Simulation summary

SnAsTe3 [R3m], sheet, 1 layer by LDA -> work function φ 5.13 eV
Ti₃Ru(010) slab [Cmcm], 8.8 Å thick layer by PBEsol -> specific surface energy 2.14 J/m²
MgNiO₃(0001) slab [R3̄], 4.5 Å thick layer by HISS -> conduction band minimum below the vacuum level 2.29 eV
MoCr₂(101̄0) slab [P6₃/mmc], 8.2 Å thick layer by TM -> work function φ 4.53 eV
SbAsS₃ [Pnma], Bi-on-Sb substitution, 1-in-8 replacement by DD-r2SCANH (remark: doubtful: the cells may differ in a second way, such as a distortion that only some of them made, so their differences needn't come from the stated change) -> calculated maximum gap around the Fermi energy 1.881 eV, calculated energy separation between the highest filled and lowest empty states 1.881 eV; vs expt.: SbAsS3 (amorphous): optical gap = 1.87 eV (film, 298 K, indirect allowed Tauc fit, after 532 nm laser illumination, optical transmission)
LaAuAgGe₂ [I4̄m2] by r2SCAN -> atomic volume 20.9 Å3/atom
ordered Al₁.₅Ga₀.₅Ge₂O₇ [P1] by r2SCAN -> calculated electronic band gap 4.10 eV
YNiGe₂(100) slab [Cmcm], 6.1 Å thick layer by HSE03 (remark: doubtful: it includes the strain energy of another functional's geometry) -> specific surface energy 1.41 J/m²
AsP₃ [Cm], 2D form, 2-layer slab by r2SCAN+D3(BJ) -> cleaving energy 0.31 J/m²
ZrTa₆W [Pm3̄] by SCAN+rVV10 -> atomic volume 18.0 Å3/atom
Heusler ScPd₂Sn [Fm3̄m], W-on-Sc substitution, 1-in-8 replacement by SevenNet-l3i5 (machine-learned potential) -> substitution energy 3.67 eV
ordered MgHf₀.₅Ti₀.₅N₂ [P2/m], neutral Ti vacancy, cell size N_atoms = 32 by PBEsol -> total spin moment per cell 2.026 μ_B, largest local magnetic moment (spin contribution) 0.285 μ_B
Nb₃SnS₆ [P6₃22] by r2SCAN -> cell parameter a 5.830 Å, length of lattice vector c 14.47 Å; vs expt.: a = 5.778, c = 14.394 Å (single crystal, single-crystal X-ray diffraction)
Hf₂NiSi₂ [P4/mbm] by PBEsol -> atomic volume 15.3 Å3/atom
YIr₃(100) slab [C2/m], 4.3 Å thick layer by PBEsol -> electronic density of states near the Fermi level (within about 0.2 eV) 1.113 states/eV per atom
Rh2AgSn4 [R-3m] by PBEsol -> electronic density of states near the Fermi level (within about 0.2 eV) 0.415 states/eV per atom, arithmetic mean of the Voigt and Reuss shear moduli 33.86 GPa, Young's modulus (Voigt–Reuss–Hill average) 91.60 GPa, elastic modulus C11 137.4 GPa, elastic modulus C12 93.85 GPa, elastic modulus C13 73.16 GPa
Mg₂Ir₃Zn₃(010) slab [Amm2], 5.9 Å thick layer by PBEsol -> work function φ 4.81 eV
Zr₂Ni₂Sn [P4₂/mnm] by r2SCAN -> formation energy -0.60 eV atom⁻¹
Y₃MnAl₃Si₂ [P6̄2m] by HSE03 (remark: not the ground state) -> calculated electronic band gap 0.00 eV
Mg2C [Fm-3m], Ge substituting for Mg, 1 in 32 by HSE06 (remark: doubtful) -> calculated maximum gap around the Fermi energy 1.289 eV, total spin moment per cell 0.500 μ_B, largest local magnetic moment (spin contribution) 0.050 μ_B
LiBrF₄ [I4̄] by r2SCAN -> formation energy -1.69 eV atom⁻¹
HfSn₂S₃Se₃ [P3m1], As-on-S substitution (site 2 of 3), 1-in-12 replacement by r2SCAN+D3(BJ) (remark: doubtful: the moment doesn't fit the electron count, so bands are partly filled on this k-mesh) -> total spin moment per cell 0.780 μ_B, largest local magnetic moment (spin contribution) 0.172 μ_B
Pu(010) slab [Fddd], 9.7 Å thick layer by v2-sregTM -> electronic density of states near the Fermi level (within about 0.2 eV) 2.675 states/eV per atom
Sn8Ge7Si [P3m1], neutral Si-on-Ge antisite (site 6 of 7), 48-atom cell, from the pure elements by LDA (remark: doubtful: it includes the strain energy of another functional's geometry) -> formation energy E_f 0.27 eV